DFT results

crystal & symmetry & system & method & remark & result & measured \\
\hline
titanium nickel germanide (TiNiGe) & F-43m & in the TiNiSn lattice & GGA-PBEsol & - & VRH shear modulus G 64.01 GPa; polycrystalline Young's modulus (Hill) 151.7 GPa; C11 149.5 GPa; C12 45.80 GPa; C44 73.71 GPa & - \\
aluminum oxide (Al$_2$O$_3$) & R3m & +2.4% uniaxial deformation along [0001] & GGA-PBE & - & static dielectric constant ε$_0$ 20.2 & unstrained Al2O3 (phase not stated): static permittivity 9 (293 K, at 60 Hz) \\
yttrium aluminum oxide (YAlO$_3$) & R32 & - & GGA-PBE & - & V/N 11.6 Å^3/atom & YAlO3 (P63/mmc): volume 12.34 Å³/atom (diffraction) \\
MgCdZn2Si2O8 & C2 & -1% biaxial strain in the (010) plane & MACE-MPA-0 (machine-learned potential) & - & V/N 12.4 Å^3/atom & - \\
zirconium titanium oxide (ZrTiO$_4$) & P2$_1$ & - & TPSS & doubtful: it includes the strain energy of another functional's geometry & formation energy per atom -3.26 eV/atom & ZrTiO4 (orthorhombic alpha-PbO2 type, disordered, Pbcn): formation enthalpy -2015 kJ/mol (powder, 298 K, oxide-melt solution calorimetry with tabulated oxide enthalpies) \\
MgFeO2 & C2/m & - & GGA-PBEsol & not the ground state & net spin moment 0.00 μB per atom & - \\
AgCu3O2 & R-3m & - & PBE+D3(BJ) & - & hole conductivity effective mass (directional harmonic mean) 0.494 m_0 & - \\
In2GaAs2Sb & Imm2 & -0.75% biaxial strain in the (001) plane & MACE-MPA-0 (machine-learned potential) & - & V/N 29.6 Å^3/atom & - \\